Calculated properties

Compound, Symmetry, Case, Theory, Result, measured
GeBi2Sb2Se7, P3m1, -, rev-vdW-DF2, formation energy per atom -0.32 eV/atom, -
pyrochlore Sc2Ge2O7, -, -, DFT (PBEsol), calculated Eg^dir 3.838 eV, -
spinel CoRh2O4, -, "+2% biaxial strain in the (001) plane, other dimensions held", DFT (r2SCAN), calculated Eg^dir 1.037 eV, -
tetragonal perovskite BaTiO3, -, +1.6% biaxial strain in the (100) plane, DFT (PBEsol), volume per atom 12.9 A^3/atom, unstrained BaTiO3 (P4mm): volume 12.86 Å³/atom (diffraction)
K2CdCrF7, Imma, -, PBE+U, lattice parameter a 7.872 Å; cell parameter along the b axis 11.16 Å; cell parameter along the c axis 8.292 Å, -
ordered Hf0.75Zr0.25O2, I-42m, +2% uniaxial strain along [001], DFT (PBEsol), electron effective mass m* 0.87 m0, -
Au4Ni2Pd3Sb3, P3m1, -, vdW-DF, net magnetic moment μ 0.08 μB/atom, -
Li3Cd2VO6, C2/m, -, PBE+U, net magnetic moment μ 0.00 μB/atom, -
Co2Ni3Si10, R-3m, -, DFT (PBEsol), lattice parameter a 3.774 Å; cell parameter along the c axis 46.42 Å; density 5.001 g/cm3; average nearest-neighbor distance ⟨dNN⟩ 2.284 Å; minimum first-shell coordination distance d_min of Ni 2.299 Å; distance from nickel to the furthest atom in its first coordination sphere 2.403 Å, -
CaZnC2O6, R-3, -, PET-MAD-S 1.6 (machine-learned potential), volume per atom 10.7 A^3/atom, -
HfZrTiS6, -, sheet, DFT (PBEsol), valence band maximum below the vacuum level 6.25 eV, -
alumotantite (AlTaO4), -, -1.6% biaxial strain in the (010) plane, hybrid DFT (HSE06), calculated energy gap 4.99 eV, -